Calculated properties

PtNi3Ge4 (Cmmm), at 2 GPa / PBE / density of states within about 0.2 eV of the Fermi energy 0.481 states/eV per atom
EuNiPdAl9 (P-6m2) / SevenNet-l3i5 (machine-learned potential) / heat of formation -0.4 eV atom⁻¹
RuPdIrSi6 (P3m1) / LDA / heat of formation -0.4 eV atom⁻¹
MnNiAlO4 (Imma) / PBE+U / lattice constant a 5.770 Å / cell parameter along the b axis 5.969 Å / unit cell dimension c 8.440 Å
hexagonal NiSe (P63/mmc), at 5 GPa / PET-OMat-S (machine-learned potential) / cell volume per atom 15 Å³/atom [experimental value: NiSe (P63/mmc) at ambient pressure: volume = 15.55 Å³/atom (diffraction)]
β-K2Hg3Ge2S8, +1.12% shear strain between [001] and [010] / PBE0@PBE / theoretical smallest direct gap 3.725 eV
Fe3PtB4 (Pm), on the lattice of Fe3CoB4 / PBEsol / density of states within about 0.2 eV of the Fermi energy 0.697 states/eV per atom / spin polarization near EF -71.93 % / largest local magnetic moment (spin contribution) 1.164 μB
CaTi2O4 (Cmcm), -0.8% uniaxial strain along [010] / GFN1-xTB (tight binding) / density of states within about 0.4 eV of the Fermi energy 0.720 states/eV per atom / energy relative to the unstrained structure 0.345 meV per atom / uniaxial normal stress (compression negative) -2.671 GPa
silica (I4/mmm), +1% biaxial strain in the (001) plane / PBE (remark: doubtful) / hole effective mass mh* harmonically averaged over directions 1.651 m₀
HgZn5S6 (P3m1) / MS2 (remark: doubtful: it includes the strain energy of another functional's geometry) / heat of formation -0.7 eV atom⁻¹
LaLuAl2O6 (R3), -0.5% biaxial strain in the (0001) plane / optB88-vdW / theoretical smallest direct gap 5.371 eV
Au2HgInSn (P-6m2) / PBEsol / cell volume per atom 23 Å³/atom
monoclinic LiYO2 / vdW-DF-cx / electron band mass 0.47 m₀
La2RuGaO6 (P4/mmm) / PBEsol / magnetic moment per atom 0.1 μB per atom
CuScF4 (R-3m) / SevenNet-0 (machine-learned potential) / cell volume per atom 13 Å³/atom
Sc2BN3 (C2/m) / LDA (remark: doubtful: it includes the strain energy of another functional's geometry) / heat of formation -1.5 eV atom⁻¹
SrCaSTe (R3m), +2% uniaxial strain along [0001] / rVV10 / theoretical smallest direct gap 2.118 eV
InGaAlSb3 (P3m1) / PBEsol (remark: doubtful: the k-mesh, or the interpolation on it, may be too coarse) / isotropic shear modulus μ (Hill approximation) 22.91 GPa / isotropic Young's modulus in the Voigt–Reuss–Hill (VRH) scheme 59.40 GPa / second-order elastic constant C11 80.01 GPa / second-order elastic constant C12 38.00 GPa / VRH Poisson's ratio 0.296 / empirically estimated Vickers hardness 3.460 GPa
Ga2AlPAs2 (P3m1), +2.4% uniaxial strain along [0001], other dimensions held / PBE (remark: doubtful) / mean high-frequency relative permittivity 11.94
Y2ScInN4 (C2/m), -1.2% uniaxial strain along [001] / LDA / energy relative to the unstrained structure 1.639 meV per atom / uniaxial normal stress (compression negative) -3.447 GPa
Ge3Si3N8 (R3) / SevenNet-l3i5 (machine-learned potential) / isotropic shear modulus μ (Hill approximation) 118.3 GPa / isotropic Young's modulus in the Voigt–Reuss–Hill (VRH) scheme 299.1 GPa / second-order elastic constant C11 401.4 GPa / second-order elastic constant C12 133.0 GPa / second-order elastic constant C13 102.4 GPa / second-order elastic constant C33 427.4 GPa
ZrCd2 (I4/mmm), -3% biaxial strain in the (001) plane / LDA / density of states within about 0.2 eV of the Fermi energy 0.653 states/eV per atom / average vF 5.679 10⁵ m/s
Th2Ag (I4/mcm) / PET-OMat-S (machine-learned potential) / bulk modulus B 71 GPa
zirconium titanate (Pmn21), +1.6% biaxial strain in the (010) plane / PBEsol / lattice constant a 3.954 Å / cell parameter along the b axis 6.123 Å / unit cell dimension c 9.414 Å / mass density 2.959 g/cm³ / average distance from each atom to its closest neighbor 1.892 Å / shortest Ti nearest-neighbour distance 1.796 Å [experimental value: unstrained ZrTiO4 (orthorhombic, Pbcn): density = 5.15 g/cm³ (theoretical density from unit cell)]
alpha-tin monoxide, -1.2% biaxial strain in the (001) plane / PBE+D3 / density of states within about 0.2 eV of the Fermi energy 0.029 states/eV per atom / energy relative to the unstrained structure 2.655 meV per atom / half-trace of the in-plane stress tensor (compression negative) -1.924 GPa
hexagonal zinc telluride (P63mc) / r²SCAN / theoretical VBM–CBM gap 1.8 eV [experimental value: ZnTe (P63mc): band gap = 2.3 eV (nanostructure, micro-photoluminescence of single nanowires at room temperature)]
AlGaF6 (R-3), +1.5% biaxial strain in the (0001) plane / MACE-MPA-0 (machine-learned potential) / energy relative to the unstrained structure 0.713 meV per atom / half-trace of the in-plane stress tensor (compression negative) 0.622 GPa
InGaAl2Sb4 (P1), P1 order with 54% unlike pairs / PET-OMAD-S+D3(BJ) (machine-learned potential) / longitudinal acoustic velocity (polycrystalline average) 4.081 km s⁻¹ / shear sound speed (polycrystalline) 2.226 km s⁻¹ / elastic Debye temperature θD 239.9 K
L11 NiCu (R-3m) / PBEsol / magnetic moment per atom 0.0 μB per atom
Li2InGaO4 (P2/m) / PBEsol / lowest zone-center optical phonon frequency (negative if imaginary) 38.56 cm^-1 / mean high-frequency relative permittivity 3.986 / long-wavelength refractive index n∞ averaged over polarisation directions 1.996
GeZn3O4 (P4/mmm) / MACE-MPA-0 (machine-learned potential) / isotropic shear modulus μ (Hill approximation) 39.02 GPa / isotropic Young's modulus in the Voigt–Reuss–Hill (VRH) scheme 107.2 GPa / second-order elastic constant C11 204.4 GPa / second-order elastic constant C12 103.8 GPa / second-order elastic constant C13 116.9 GPa / second-order elastic constant C33 187.2 GPa
V3SnS8, sheet / PBEsol / heat of formation -0.7 eV atom⁻¹